Calculations on Li2BiNbO6 in P4/m with SevenNet-l3i5 (machine-learned potential) yield a lowest optical-branch frequency at the BZ center (negative for an imaginary mode) of -241.5 1/cm. With vdW-DF-cx, we obtain for the Ir-Rh-Ag compound IrRhAg6 in P-6m2, No. 187 (remark: doubtful: it includes the strain energy of another functional's geometry) a formation enthalpy of 0.3 eV/atom. With r2SCAN, we obtain for K4Co3O5 in P-1 a net magnetization of 0.0 Bohr magnetons per atom. With r2SCAN, we obtain for PbZrO2Se in P4/mmm, No. 123 (at 20 gigapascals) (remark: doubtful: the cells may differ in a second way, such as a distortion that only some of them made, so their differences needn't come from the stated change) a direction-averaged hole mass mh (harmonic mean) of 0.130 m0. With PBEsol, we obtain for Pt2Co2GeSi3 in Pm a mass density of 10.28 g cm⁻³, a mean nearest-neighbour distance of 2.329 angstrom, a unit-cell parameter a of 5.249 angstrom, a unit-cell parameter b of 3.449 angstrom, a c-axis length of 5.934 angstrom and a lattice parameter β (conventional cell) of 90.56 °. With PBEsol, we obtain for CuIn2Sn2 in I4/mmm a DOS within ~0.2 eV of EF of 0.420 states/eV per atom. Calculations on the Ti-Ag-Cu compound TiAgCu2 in Fm-3m, No. 225 with LDA (VWN) yield a DOS within ~0.2 eV of EF of 0.806 states/eV per atom and an avg. Fermi velocity vF of 3.247 10⁵ m/s. With HSE06, we obtain for hexagonal diamond Si in P63/mmc a computed Eg^dir of 1.648 eV. When Si (Fd-3m) is measured, the smallest direct gap is 3.4 eV (298 K, at Γ). Calculations on a 2D slab of silver bismuth chloride AgBiCl4 with PBEsol yield a mean nearest-neighbour distance of 2.691 angstrom, a vertical distance between the top and bottom atoms of 3.221 angstrom, a unit-cell parameter a of 3.970 angstrom, a unit-cell parameter b of 7.021 angstrom and an average distance from the Ag site to its 6 nearest neighbors of 2.768 angstrom. Calculations on GaAl2N3 in Cm (Cm order with 50% unlike pairs) with PBE yield a formation enthalpy of -1.1 eV/atom. With optB88-vdW, we obtain for alpha-AlF3 in R-3c, No. 167 a mean atomic volume of 11 Å3/atom. Experimentally, it has a volume of 10.92 Å³/atom (diffraction). With PBEsol, we obtain for M'-YTaO4 ((010) in-plane biaxial strain of -1.2%) a mean atomic volume of 12 Å3/atom. When unstrained YTaO4 (P2/c) is measured, the volume is 12.21 Å³/atom (diffraction). Calculations on the hafnium chromium antimonide HfCrSb2 in P-3m1, No. 164 ((0001) in-plane biaxial strain of +2%, no out-of-plane cell relaxation) with rSCAN yield a DOS within ~0.4 eV of EF of 0.528 states/eV per atom and a maximum local spin moment of 3.353 μB. With LDA, we obtain for the hafnium zirconium oxide Hf3ZrO8 in Pmm2, No. 25 (+0.5% [001] uniaxial strain) a strain energy Es of 0.280 meV/atom and a uniaxial normal stress (compression negative) of 1.779 GPa. With PBE, we obtain for vacancy-ordered double perovskite Cs2SnCl6 in Fm-3m, No. 225 ((110) in-plane biaxial strain of -3%, no out-of-plane cell relaxation) a strain energy Es of 4.292 meV/atom and an average in-plane normal stress (+ tensile, − compressive) of -0.727 GPa. Calculations on the silver lithium bismuth oxide AgLiBi2O6 in R3, No. 146 with MACE-MPA-0 (machine-learned potential) yield a formation enthalpy of -1.0 eV/atom. Calculations on InGaPAs in Pm (-3% biaxial strain in the (100) plane) with LDA yield a strain energy Es of 21.68 meV/atom and an average in-plane normal stress (+ tensile, − compressive) of -5.111 GPa. With LDA, we obtain for Y2Ga2AlInN6 in P1, No. 1 (+1.5% [001] uniaxial strain) a longest Y bond length in the first coordination shell of 2.332 angstrom and an average Poisson strain of -0.571 %. Calculations on the strontium calcium fluoride SrCaF4 in P4/nmm, No. 129 with PET-MAD-S 1.6 (machine-learned potential) (remark: without LO-TO splitting) yield an ω_max(Γ) of 408 1/cm. With PBEsol, we obtain for the scandium gallium nitride Sc2GaN3 in P-3m1, No. 164 (using the Sc2InN3 cell parameters) a mean nearest-neighbour distance of 2.253 angstrom and an average distance from the Ga site to its 6 nearest neighbors of 2.230 angstrom. Calculations on CrMnSe2 in P-3m1 (at 10 GPa) with LDA (remark: not the ground state) yield a mean atomic volume of 15 Å3/atom. Calculations on Fe2BiAsO6 in R3, No. 146 with PBEsol yield a net magnetization of 0.6 Bohr magnetons per atom. Calculations on InGaPSb in P3m1, No. 156 (at 6 gigapascals) with HSE06+D3(BJ) yield a computed Eg^dir of 0.979 eV. With PBE+D3(BJ), we obtain for AlCl3 in C2/m a direction-averaged hole mass mh (harmonic mean) of 1.596 m0.